MoReTe4 (Pmmn) by hybrid DFT (HSE06) → computed VBM–CBM gap 0.0 eV
Bi3SbS3 (P21/m, no. 11) by ωB97X → computed VBM–CBM gap 4.7 eV
BiSeBr (P21/m), on the lattice of BiSeCl by r2SCAN+D3(BJ) → computed VBM–CBM gap 1.4 eV [expt.: unstrained BiSeBr (Pnma): optical gap 1.5 eV (light polarised E parallel to c)]
CdSnSTe (P4/mmm, no. 123), at 2 GPa by DFT (r2SCAN) → computed VBM–CBM gap 0.0 eV
NbW3SSe7 (P3m1, no. 156) by r2SCAN+D3(BJ) → computed VBM–CBM gap 0.0 eV
CsYS2 (P63/mmc, no. 194) by DFT (PBEsol) → computed VBM–CBM gap 2.1 eV
KNN (Cm, no. 8) by hybrid DFT (HSE06) → computed VBM–CBM gap 3.2 eV
Ta2Si3 (C2/m, no. 12) by DFT (r2SCAN) → computed VBM–CBM gap 0.0 eV
KYIn2I6 (R3) by AM05 → computed VBM–CBM gap 2.6 eV
PdNi4Cu4In3 (P3m1, no. 156), at 9 GPa by r2SCAN+rVV10 → computed VBM–CBM gap 0.0 eV
Y2Ni4AlSi3 (P-4m2), +1.6% biaxial strain in the (001) plane by hybrid DFT (HSE06) → computed VBM–CBM gap 0.0 eV
MgSnC2N4 (R-3m) by GW (G0W0@r2SCAN) → computed VBM–CBM gap 3.1 eV
delafossite copper gallium oxide, [1-100], [0001] shear strain component = +2.25% by DFT (r2SCAN) → computed VBM–CBM gap 1.3 eV [expt.: unstrained CuGaO2 (R-3m): band gap 2.55 eV (powder, optical absorption)]
Zn6Si2NF (Fm-3m, no. 225) by DFT (PBEsol) → computed VBM–CBM gap 0.0 eV
hexagonal tungsten carbide, under uniaxial strain of +3% in the [11-20] direction, other dimensions fixed by HSE12s → computed VBM–CBM gap 0.0 eV [expt.: unstrained WC (P-6m2): band gap 0 eV (a metal, no gap)]
ZrCo2Sb (P63/mmc, no. 194) by HSE12 → computed VBM–CBM gap 0.0 eV